DFT results

## Mg2TiO4 (space group Fd-3m), on the lattice of Mg2SiO4
DFT (r2SCAN) results
remark: without LO-TO splitting
maximum zone-center phonon frequency (no LO-TO splitting): 884 cm⁻¹
experiment: unstrained Mg2TiO4 (alloy, Fd-3m): highest zone-centre phonon 728 cm⁻¹ (Raman spectroscopy)

## Pt2Cu3Al5 (space group P4/mmm), -1.5% biaxial strain in the (001) plane
PET-OMat-S (machine-learned potential) results
strain energy Es: 2.071 meV/atom
mean biaxial stress (tension positive): -1.478 GPa

## RuCoAl2 (space group Fm-3m)
DFT (PBEsol) results
ΔHf: -0.62 eV/atom

## rock-salt PbTe (space group Fm-3m)
CHGNet 0.3.0 (machine-learned potential) results
average volume per atom: 35.5 Å³/atom
experiment: volume 33.36 Å³/atom (120 K, diffraction)

## Ta3Ti2WN6 (space group P3), +2.4% biaxial strain in the (0001) plane, other dimensions held
DFT (LDA) results
density of electronic states g(E) within roughly 0.4 eV on either side of the Fermi level: 0.137 states/eV per atom
strain energy Es: 29.18 meV/atom
mean biaxial stress (tension positive): 17.37 GPa

## SnGe2C3 (space group Imm2)
DFT (PBEsol) results
average volume per atom: 13.1 Å³/atom

## Sc2AlGaO6 (space group Cm), at 8 GPa
MACE-MPA-0 (machine-learned potential) results
average volume per atom: 10.8 Å³/atom

## FeNiGe2 (space group Pmc21)
PET-OMat-S (machine-learned potential) results
min. optical phonon freq. at Γ (imag. as negative): 110.7 cm⁻¹